Computed values

orthorhombic calcium orthostannate (Ca₂SnO₄) in Pbam, No. 55, -1% uniaxial strain along [001]
functional: GGA-PBE
lattice parameter along the a axis: 5.796 Å
cell length b: 9.872 Å
lattice constant c: 3.270 Å
crystallographic density Dx: 4.666 g cm⁻³
nearest-neighbor distance averaged over all atoms: 2.177 Å
min. Sn–1NN distance: 2.060 Å
observed: Ca2SnO4 (Pbam): a = 5.754, b = 9.702, c = 3.266 Å (diffraction, on the paper's own axes)

orthorhombic CsCu₂Br₃ in Cmcm, No. 63
functional: GGA-PBE
lattice parameter along the a axis: 10.66 Å
cell length b: 13.72 Å
lattice constant c: 5.329 Å
crystallographic density Dx: 4.255 g cm⁻³
nearest-neighbor distance averaged over all atoms: 2.680 Å
observed: a = 9.871, b = 12.348, c = 5.813 Å (diffraction, on the paper's own axes)

monoclinic Bi₄AsO₄Br in C2/m, No. 12, -1% biaxial strain in the (001) plane
functional: GGA-PBE
lattice parameter along the a axis: 12.80 Å
cell length b: 3.893 Å
lattice constant c: 8.202 Å
crystallographic density Dx: 8.835 g cm⁻³
nearest-neighbor distance averaged over all atoms: 2.438 Å
min. Bi–1NN distance: 2.231 Å

orthorhombic GdIr₂Ga₃ in Cmcm, No. 63
functional: PBE+U
lattice parameter along the a axis: 9.376 Å
cell length b: 8.051 Å
lattice constant c: 5.698 Å

trigonal Na₁₁Li₃Mn₂O₉ in P3, No. 143
functional: PBE+U
lattice parameter along the a axis: 6.693 Å
lattice constant c: 8.957 Å

orthorhombic VSnO₄ in Cmmm, No. 65
functional: GGA-PBEsol
lattice parameter along the a axis: 6.498 Å
cell length b: 6.530 Å
lattice constant c: 3.100 Å
crystallographic density Dx: 5.899 g cm⁻³
nearest-neighbor distance averaged over all atoms: 1.942 Å
min. Sn–1NN distance: 2.061 Å

orthorhombic BC₂P in P222₁, No. 17, -3.6% uniaxial strain along [100]
functional: GGA-PBE
lattice parameter along the a axis: 3.910 Å
cell length b: 4.105 Å
lattice constant c: 4.066 Å
crystallographic density Dx: 3.348 g cm⁻³
nearest-neighbor distance averaged over all atoms: 1.698 Å
min. C–1NN distance: 1.647 Å

orthorhombic V₅Fe₅Si₆ in Amm2, No. 38
functional: GGA-PBE
lattice parameter along the a axis: 4.718 Å
cell length b: 11.75 Å
lattice constant c: 6.942 Å